Calculated properties

Formula; Space group; expt.; Functional; Remark; Average volume per atom [Å³/atom]
AuBaSbSe3; P21/m; -; r²SCAN; -; 28.0
HfCs2Cl4Br2; C2/m; -; PBEsol; -; 31.8
Ga3NAsSb; Imm2; -; PET-OMat-S (machine-learned potential); -; 20.9
magnesium arsenide MgAs2; Pna21; -; PBEsol; -; 26.8
zirconium indium nitride Zr2InN; P63/mmc; -; PBEsol; -; 17.1
RuFeCaSiP; Imm2; -; r²SCAN; -; 15.5
IrCo3Ce2B4C2; C222; -; MACE-MPA-0 (machine-learned potential); -; 11.3
Ta2W3CrN6; C2/m; -; r²SCAN; -; 10.0
Ga2SbBi; I-42d; -; MACE-MPA-0 (machine-learned potential); -; 31.2
Au2Ca3BaO4Cl2; Pm; -; HSE06; -; 20.7
niobium tungsten germanide Nb2WGe6; C222; -; PBEsol; -; 15.5
USn3 intermetallic; Pm-3m; volume 24.75 Å³/atom (diffraction); MACE-MPA-0 (machine-learned potential); not the ground state; 25.2